DFT results

When TaMoC<sub>2</sub> (P-6m2) is calculated with GGA-PBE, the atomic volume is 12.6 Å³/atom.
When PbFe2SnO6 (R3) is calculated with HSE03, the calculated minimum direct energy gap is 2.137 eV and the max. atomic spin moment m<sub>s</sub> is 4.141 Bohr magnetons.
We ran PET-OMat-S (machine-learned potential) on Zn<sub>3</sub>SeTe<sub>2</sub> (Immm) (remark: without LO-TO splitting) and found that its highest optical phonon frequency at Γ is 128 cm⁻¹.
When zinc-blende SiGe (F-43m) is calculated with r²SCAN, the bulk modulus is 86 GPa.
We ran PET-OMat-S (machine-learned potential) on hexagonal WC (P-6m2) (-3% biaxial strain in the (0001) plane, other dimensions held) (remark: without LO-TO splitting) and found that its highest optical phonon frequency at Γ is 660 cm⁻¹.
We ran PBE+D3(BJ) on ZrPCl (P3m1) (+2.4% (0001) biaxial strain) and found that its lowest zone-center optical phonon frequency (negative if imaginary) is 129.0 cm⁻¹.
We ran GGA-PBE on KLaHfNbO<sub>6</sub> (F-43m) (at p = 4.5 GPa) and found that its near-Fermi-level density of states (DOS, window half-width ≈ 0.2 eV) is 0.258 states/eV per atom.
We ran CHGNet 0.3.0 (machine-learned potential) on ZnMnF<sub>4</sub> (P4/mmm) and found that its highest Gamma-point phonon wavenumber of the calculated cell is 445.6 cm⁻¹.
We ran GGA-PBEsol on MgSn<sub>2</sub>Cd<sub>2</sub>S<sub>5</sub> (Imm2) (+1.6% (010) biaxial strain) and found that its maximum distance from S to its first-shell neighbors is 2.937 Å and its lattice strain perpendicular to the (010) planes is -0.888 %.
We ran MACE-MPA-0 (machine-learned potential) on Co<sub>3</sub>Cu<sub>2</sub> (Immm) and found that its lowest zone-center optical phonon frequency (negative if imaginary) is 100.6 cm⁻¹.
When theta-TaN (P-6m2) (-1.2% biaxial strain in the (0001) plane) is calculated with MACE-MPA-0 (machine-learned potential), the atomic volume is 10.7 Å³/atom. As measured, unstrained TaN (P-6m2) has a volume of 10.78 Å³/atom (diffraction).
When Cd<sub>2</sub>MnTe<sub>3</sub> (Cm) (+3% [010] uniaxial strain, lateral dimensions fixed) is calculated with LDA (remark: doubtful), the hole effective mass (harmonic mean over directions) is 0.620 m_0.
We ran MACE-MPA-0 (machine-learned potential) on simple cubic elemental bismuth and found that its G<sub>VRH</sub> is 14.28 GPa, its Young's modulus (Voigt–Reuss–Hill average) is 38.41 GPa, its elastic constant C<sub>11</sub> is 111.9 GPa, its elastic constant C<sub>12</sub> is 5.91 GPa, its elastic constant C<sub>44</sub> is 3.35 GPa and its Poisson's ratio (Hill) is 0.345. In the lab, Bi (R-3m) shows a shear modulus of 12 GPa (static). In the lab, Bi (rhombohedral, R-3m) shows a Young's modulus of 31.9 GPa. In the lab, Bi (α-As type, R-3m) shows a Poisson's ratio of 0.33.
We ran r²SCAN on TiMoAlC (P-3m1) (at p = 4 GPa) and found that its near-Fermi-level density of states (DOS, window half-width ≈ 0.2 eV) is 0.290 states/eV per atom.
When WMo<sub>3</sub>S<sub>8</sub> (P-6m2) is calculated with r²SCAN+rVV10, the hole effective mass (harmonic mean over directions) is 0.769 m_0, the G<sub>VRH</sub> is 40.54 GPa, the Young's modulus (Voigt–Reuss–Hill average) is 98.73 GPa, the elastic constant C<sub>11</sub> is 238.2 GPa and the elastic constant C<sub>12</sub> is 60.59 GPa.
When ZnIn<sub>2</sub>TiN<sub>4</sub> (P-6m2) is calculated with GGA-PBEsol, the m<sub>e</sub>* is 0.09 m_0.